First-principles data

compound, space group, case, theory, remark, volume per atom [A^3/atom], measured
Ge1 Ni1 Si1 Ti1, "Pm, monoclinic", biaxially strained by +0.8% in the (001) plane, PBEsol, -, 14.0, -
ordered Ge0.125Si0.875, "I-42m, tetragonal", biaxially strained by -1% in the (001) plane, SevenNet-0 (machine-learned potential), -, 20.5, -
SnS (tin monosulfide), "Imm2, orthorhombic", biaxially strained by +2.4% in the (010) plane, rev-vdW-DF2, doubtful, 26.2, unstrained SnS (Pnma): volume 24.31 Å³/atom (diffraction)
rock-salt silver chloride, "Fm-3m, cubic", under uniaxial strain of +3% in the [001] direction, GFN1-xTB (tight binding), -, 22.0, unstrained AgCl (Fm-3m): volume 21.33 Å³/atom (diffraction)
Al2 Ca2 Fe1 O6, "P1, triclinic", -, PBE+U, -, 12.9, -
TaMoN2, Pmm2, -, MACE-MPA-0 (machine-learned potential), -, 10.5, -
Au3 Br1 Cl2, "I4/mmm, tetragonal", -, PBE, -, 23.5, -
WC-type chromium monocarbide, -, biaxially strained by -1% in the (0001) plane, PW91, -, 8.2, -
wurtzite InN, P63mc, -, r²SCAN, -, 15.6, volume 15.39 Å³/atom (diffraction)
Co2 Mn1 Pd1, "P4mm, tetragonal", -, PBE, -, 12.7, -
Ge2 Hf1 Si2 Ti3, "Pm, monoclinic", biaxially strained by -1.5% in the (001) plane, r²SCAN, -, 15.7, -
MoSiC2, P3m1, -, PBEsol, -, 11.4, -